Calculated properties

tetragonal MoPt2Cu (P4/mmm) by DFT-PBEsol -> volume 14 Å³/atom
monoclinic In2AlP2As (Cm) by DFT-PBEsol -> volume 24 Å³/atom
rhombohedral InAlN2 (R-3m), at 10 GPa by DFT-PBEsol -> volume 10 Å³/atom
rhombohedral SnS2 (R-3m), uniaxial strain ε = +3% along [1-100] by HSE06+D3(BJ) -> volume 22 Å³/atom
monoclinic Rb2Li2PtO4 (C2/m) by mBEEF (remark: doubtful: the cell isn't fully relaxed) -> volume 13 Å³/atom
orthorhombic HfZrO4 (Cmmm), at 12 GPa by PET-OMAD-S (machine-learned potential) -> volume 12 Å³/atom
orthorhombic NiP2 (Pnnm) by mBEEF -> volume 13 Å³/atom; vs expt.: NiP2 (C2/c): volume 14.59 Å³/atom (diffraction)
tetragonal Sc2PdAu3 (P4mm) by DFT-PBEsol -> volume 17 Å³/atom
cubic double perovskite Sr2AlNbO6 by SevenNet-0 (machine-learned potential) -> volume 12 Å³/atom
tetragonal AlSc2Hf (P4/mmm) by DFT-PBEsol -> volume 21 Å³/atom
monoclinic TiSiP2 (Pm) by rVV10 -> volume 16 Å³/atom
Y2NBi (P4/nmm), -2% biaxial strain in the (110) plane by PET-OMAD-S (machine-learned potential) -> volume 22 Å³/atom